## KCuZrS3 in Cmcm, -1% biaxial strain in the (100) plane
DFT (PBE) results
remark: doubtful
orientationally averaged effective hole mass (harmonic average): 0.554 m_0

## 1T-SnSe2 in P-3m1, +2% biaxial strain in the (0001) plane, other dimensions held
GW (G0W0 from PBE) results
calculated band gap: 0.67 eV
experimental value: unstrained SnSe2 (CdI2 type (C6), P-3m1): band gap = 1.0 eV (indirect)

## TaO2F in P42/mmc
HSE06@PBE results
calculated band gap: 3.87 eV
experimental value: TaO2F (perovskite-type with empty A site, Pm-3m): band gap = 4.1 eV (powder, diffuse reflectance)

## Sn2Ge3SiN8 in Cm, +2.4% uniaxial strain along [001]
r2SCAN meta-GGA results
calculated band gap: 1.34 eV